Simulation summary

Calculations on tetragonal Pb2FeTaO6 (lead iron tantalate) [P4/mmm] (+2.4% biaxial strain in the (001) plane, other dimensions held) with PBEsol (remark: not the ground state) yield a mean nearest-neighbour distance of 2.134 Å, a minimum first-shell distance around Pb of 2.661 Å and a largest Pb–ligand distance in the first coordination shell of 3.045 Å.

With PBE+D3(BJ), we obtain for InGaTe2 [P-6m2] a calculated minimum direct band gap of 0.209 eV.

Calculations on Na2CO3 [C2/m] with PBE yield an electron band mass of 0.61 m_0.

Calculations on monoclinic Ge2N4Si [P21/m] (+3% uniaxial strain along [001]) with PBE yield an electron band mass of 0.32 m_0.

Calculations on tetragonal ordered Ca0.5Sr0.5TiO3 [P4/mmm] (at 1.5 GPa) with PBE yield an electron band mass of 0.57 m_0.

With PBEsol, we obtain for an ultrathin sheet of HfS2 (hafnium disulphide) (+0.75% biaxial strain in its plane) a lowest zone-center optical phonon frequency (negative if imaginary) of 154.5 cm-1.

With PBE, we obtain for WZ indium(III) phosphide (remark: without LO-TO splitting) a top zone-centre optical mode of 314 cm-1. When InP (F-43m) is measured, the highest zone-centre phonon is 304 cm⁻¹ (at room temperature, by Raman scattering, on a single crystal).

Calculations on rhombohedral FeNi [R-3m] with PBE yield a magnetic moment per atom of 1.60 Bohr magnetons per atom. In the lab, FeNi (alloy, Fm-3m) shows a saturation moment per atom of 1.64 μB (magnetic induction).

Calculations on tetragonal NbO3Sr [P4/mbm] with r2SCAN yield a density of states within about 0.2 eV of the Fermi energy of 0.245 states/eV per atom.

Calculations on orthorhombic HNaSe [Pbcm] with RPBE yield a ΔHf of -0.61 eV/atom. Experiment gives HNaSe (phase not stated) a formation enthalpy of -27.8 kcal/mol (298 K).

Calculations on tetragonal ordered GaP0.8As0.2 [I-4] with PBEsol yield a direction-averaged hole mass mh (harmonic mean) of 0.183 m_0, a modulus of rigidity (Hill average) of 51.05 GPa, a Hill-averaged Young's modulus of 126.7 GPa, an elastic constant C11 of 139.8 GPa and an elastic constant C12 of 47.36 GPa.

With rVV10, we obtain for an ultrathin sheet of CrGe2MoTe6 (+1% uniaxial strain in its plane, at right angles to a shortest lattice vector) an ionization potential (IP) of 5.13 eV.

With SevenNet-0 (machine-learned potential), we obtain for tetragonal ordered Ge0.5Si0.5O2 [I-4] a ΔHf of -2.24 eV/atom.

Calculations on an ultrathin sheet of MoSe3TeTi with WC (remark: doubtful: it includes the strain energy of another functional's geometry) yield a ΔHf of -0.68 eV/atom.

Calculations on hexagonal Cd2Li [P6/mmm] with PET-OMat-S (machine-learned potential) yield an elastic constant C44 of 4.59 GPa, a polycrystalline Poisson's ratio ν (Hill average) of 0.353, a longitudinal wave speed cL in a polycrystal of 2.961 km/s, a transverse acoustic velocity vT in polycrystalline form of 1.410 km/s and an elastic Debye temperature θD of 170.5 K.

Calculations on monoclinic CoFe3Ni2 [C2/m] (+2% uniaxial strain along [001], other dimensions held) with PBE yield a calculated band gap of 0.00 eV.

With SevenNet-0 (machine-learned potential), we obtain for triclinic Ge6STe5 [P1] a lowest zone-center optical phonon frequency (negative if imaginary) of 41.50 cm-1.

Calculations on orthorhombic WO2Cl2 (tungsten dioxydichloride) [Pmc21] (-3% uniaxial strain along [100]) with rev-vdW-DF2 (remark: doubtful) yield a direction-averaged hole mass mh (harmonic mean) of 1.556 m_0.

With PET-MAD-S 1.6 (machine-learned potential), we obtain for InPb2VO6 [Amm2] a mean atomic volume of 14.3 Å³ per atom.

Calculations on orthorhombic BaO6PbSn2 [Amm2] (+1.6% biaxial strain in the (001) plane, other dimensions held) with rev-vdW-DF2 yield a total energy per atom referenced to zero strain of 6.674 meV per atom and an average in-plane stress (σxx + σyy)/2 (tensile > 0) of 4.891 GPa.

Calculations on a sheet of AsSbSeTe2 with PBE yield a lowest zone-center optical phonon frequency (negative if imaginary) of 26.98 cm-1.

Calculations on BeSnCTe [R3m] with LDA yield a density of states within about 0.2 eV of the Fermi energy of 0.564 states/eV per atom and an average band velocity magnitude at EF of 7.094 10⁵ m/s.

Calculations on VN [I4/mmm] with HSEsol yield a highest spin magnetic moment among all atomic sites of 1.245 μ_B.

Calculations on tetragonal Al2MgO6Zr [P4/mmm] with MACE-MPA-0 (machine-learned potential) yield an elastic constant C44 of 113.5 GPa, a polycrystalline Poisson's ratio ν (Hill average) of 0.236, a longitudinal wave speed cL in a polycrystal of 8.863 km/s, a transverse acoustic velocity vT in polycrystalline form of 5.207 km/s and an elastic Debye temperature θD of 804.6 K.

Calculations on monoclinic ordered W0.25Mo0.75S2 [Cm] (-1% uniaxial strain along [010]) with PBE+D3(BJ) yield a total energy per atom referenced to zero strain of 1.321 meV per atom and an axial stress under uniaxial loading (tensile positive) of -2.312 GPa.

With PBE, we obtain for monoclinic C4Ta3Ti [C2/m] a mean atomic volume of 11.0 Å³ per atom.

Calculations on orthorhombic GeIrNiSi [Pmn21] with WC (remark: doubtful: it includes the strain energy of another functional's geometry) yield a ΔHf of -0.50 eV/atom.

Calculations on orthorhombic MoO5Pb [Amm2] with r2SCAN (remark: doubtful: it includes the strain energy of another functional's geometry) yield a ΔHf of -1.44 eV/atom.

Calculations on wurtzite cadmium selenide (+1% uniaxial strain along [0001]) with PBEsol (remark: without LO-TO splitting) yield a top zone-centre optical mode of 183 cm-1.

With rev-vdW-DF2, we obtain for trigonal Se2Te2WZr [P3m1] (on the lattice of WReSe2Te2) a calculated band gap of 0.00 eV.

With PBE, we obtain for Pb2BiTaO6 [Amm2] (+2.4% biaxial strain in the (001) plane) a direction-averaged hole mass mh (harmonic mean) of 0.626 m_0, a total energy per atom referenced to zero strain of 6.686 meV per atom and an average in-plane stress (σxx + σyy)/2 (tensile > 0) of 2.494 GPa.

Calculations on monoclinic HfPtS4 [P2/m] (-1.5% uniaxial strain along [001]) with PBE+D3(BJ) yield a mean atomic volume of 19.6 Å³ per atom.